Computed values

Compound & Symmetry & Case & Functional & Calculated width of the largest electronic gap close to EF [eV] & Calculated ε(lowest unoccupied) − ε(highest occupied) [eV] & experimental value \\
\hline
orthorhombic lanthanum fluoride sulfide & Pnma & O-for-F substitution (O_F), 1 in 8 & AM05 & 2.495 & 0.501 & undoped LaSF (P4/nmm): band gap 2.8 eV (optical absorption edge) \\
HgZnSeTe & P-4m2 & Li substituting for Zn (next to 4 Se), 1 in 8 & r²SCAN & 0.462 & 0.000 & - \\